DFT results

When Cu₂GeO₄ (Fddd, #70) is calculated with revPBE0, the calculated width of the largest electronic gap close to EF is 4.040 eV, the calculated energy of the lowest unoccupied state relative to the highest occupied state is 4.040 eV and the highest spin moment of any atom is 0.768 μB. Experimentally, Cu2GeO4 (I41/amd) has an ordered moment of 0.89 μB (for Cu, 2 K, neutron powder diffraction).
When neutral antisite zirconium on the vanadium sublattice in FO₄VZr (C2/m, #12) (28-atom cell) is calculated with hybrid DFT (HSE06) (remark: doubtful), the calculated width of the largest electronic gap close to EF is 2.256 eV.
We ran TM on GeNaP (P6₃mc, #186) and found that its calculated width of the largest electronic gap close to EF is 0.648 eV and its calculated energy of the lowest unoccupied state relative to the highest occupied state is 0.648 eV.
When Pt substituting for Si (site 1 of 2) in two-layer pseudowollastonite (CaSiO3) (C2/c) (1 in 6) is calculated with DD-PBE0 (remark: doubtful), the calculated width of the largest electronic gap close to EF is 3.627 eV.
We ran SCAN+rVV10 on a sodium dopant on a lithium site in FrLiPo (P4/nmm, #129) (1 in 8) and found that its calculated width of the largest electronic gap close to EF is 1.556 eV and its calculated energy of the lowest unoccupied state relative to the highest occupied state is 1.556 eV.
We ran hybrid DFT (HSE06) on thortveitite-type Sc2Ge2O7 (C2/m) and found that its calculated width of the largest electronic gap close to EF is 6.373 eV and its calculated energy of the lowest unoccupied state relative to the highest occupied state is 6.373 eV.
When neutral antisite rhenium on the tungsten sublattice in NbReSe₈W₂ (Imm2, #44) (24-atom cell) is calculated with r2SCAN+D3(BJ), the calculated width of the largest electronic gap close to EF is 0.552 eV and the calculated energy of the lowest unoccupied state relative to the highest occupied state is 0.000 eV.
When an indium dopant on a molybdenum site (next to 1 S, 2 Se and 3 Te) in Mo₃S₂SeTe₃ (Cm, #8) (1 in 15) is calculated with DFT-LDA (remark: doubtful), the calculated width of the largest electronic gap close to EF is 0.594 eV.